LaVN2 in P3121 | PET-OMat-S (machine-learned potential) | modulus of rigidity (Hill average): 56.19 GPa | polycrystalline Young's modulus (Hill): 147.0 GPa | elastic constant C11: 189.9 GPa | elastic constant C12: 82.55 GPa | elastic constant C13: 93.05 GPa | elastic constant C33: 241.0 GPa
AuGa5Te8 in C2, No. 5, substitutional I on the Te site (site 2 of 4), 1 in every 16 substituted | r2SCAN (remark: doubtful) | ΔE_sub: 0.32 eV
Co5NiAg2 in Cm, No. 8, substitutional Pt on the Ag site (next to 2 Ag and 11 Co), 1 in every 6 substituted | PBEsol | lattice parameter a: 9.046 Å | b: 2.588 Å | c lattice constant: 8.737 Å | average of the 13 shortest interatomic distances from the doping site: 2.643 Å | relative change in volume per atom: -0.513 %
BaSbH in P1, No. 1, substitutional Si on the Sb site (7-fold site), 1 in every 12 substituted | SOGGA11-X | highest spin moment of any atom: 0.173 Bohr magnetons
KNa2NiO2 in I4/mmm, No. 139, neutral Na monovacancy, 30-atom simulation cell | r2SCAN | mean outward relaxation of the nearest neighbours around the defect: 0.146 Å | largest host-atom relaxation distance: 0.528 Å
Ga2AlN3 in Cc, No. 9 | HSE06 | calculated largest gap near EF: 4.001 eV | calculated highest occupied to lowest unoccupied eigenvalue gap: 4.001 eV [measured: Ga2AlN3 (alloy, P63mc): band gap = 4.09 eV (film, photoluminescence peak)]
disodium diselenide in P63/mmc, No. 194 | LDA (remark: doubtful: the gap is so narrow that the bands may be inverted) | harmonic mean of the directional hole effective masses: 0.272 m_e
A15 Nb3Ir, substitutional vanadium on the Ir site, 1 in every 8 substituted | r2SCAN | lattice parameter a: 5.149 Å | average of the 12 shortest interatomic distances from the doping site: 2.862 Å | relative change in volume per atom: -0.053 %
rock salt silver monochloride, (001) surface, 16.3 Å thick layer | TPSS | IP: 5.42 eV [measured: AgCl (Fm-3m): ionisation energy = 6 eV (photoemission threshold)]
Zr3Ir2RhAl3 in P-62m, No. 189, (10-10) surface, 12.2 Å thick layer | HSE06 | work function Φ: 4.07 eV
FeCo2Ni2 in R3m, No. 160, (11-20) surface, 7.4 Å thick layer | PBEsol | surface energy per unit area: 2.77 J m-2
Mn3Si2 in R-3m, No. 166 | PET-OMat-S (machine-learned potential) | V/N: 12.8 Å^3/atom
TaNi6Cu5 in P2/m, (001) surface, 18.4 Å film | PBEsol | work function Φ: 4.97 eV
RuCo4Ni in Amm2, No. 38, (110) surface, 4.3 Å thick layer | PBEsol | work function Φ: 4.74 eV
LaAu2In2 in I4/mmm, (100) surface, 6.5 Å film | PBEsol | density of electronic states g(E) within roughly 0.2 eV on either side of the Fermi level: 0.650 states/eV per atom
Si2GeSn in Imm2, No. 44, substitutional Sb on the Sn site, 1 in every 8 substituted | r2SCAN+SOC | density of electronic states g(E) within roughly 0.4 eV on either side of the Fermi level: 0.183 states/eV per atom
KNaCd2Sb2 in P-3m1, No. 164, substitutional Ba on the K site, 1 in every 4 substituted | r2SCAN | lattice parameter a: 4.930 Å | c lattice constant: 8.462 Å | average of the 6 shortest interatomic distances from the doping site: 3.628 Å | relative change in volume per atom: -1.887 %
Ta3WS7Se in Cm, No. 8, neutral S self-interstitial, vs. pure elements, 36 atoms/cell | SOGGA (remark: doubtful: it includes the strain energy of another functional's geometry) | formation enthalpy: 1.15 eV
γ-Nb4N3 in I4/mmm, F substituting for N (site 1 of 2), 1 in 15 | r2SCAN+SOC | density of electronic states g(E) within roughly 0.4 eV on either side of the Fermi level: 0.391 states/eV per atom
ilmenite-type ZnGeO3 in R-3, (10-11) surface, 12.4 Å film | HSE06 | calculated Eg^dir: 3.602 eV
Ti2PdNi2 in P4/mbm, No. 127, (100) surface, 13.5 Å thick layer | TM | density of electronic states g(E) within roughly 0.2 eV on either side of the Fermi level: 0.744 states/eV per atom
monoclinic hafnium molybdate in C2/c, No. 15 | evGW@r2SCAN | calculated band-gap energy: 5.37 eV
Bi3SbSeTe5 in Pm, No. 6 | rev-vdW-DF2 | V/N: 33.4 Å^3/atom
Ti4As3 in I-43d, Zn substituting for As, 1 in 12 | LDA | density of electronic states g(E) within roughly 0.4 eV on either side of the Fermi level: 0.762 states/eV per atom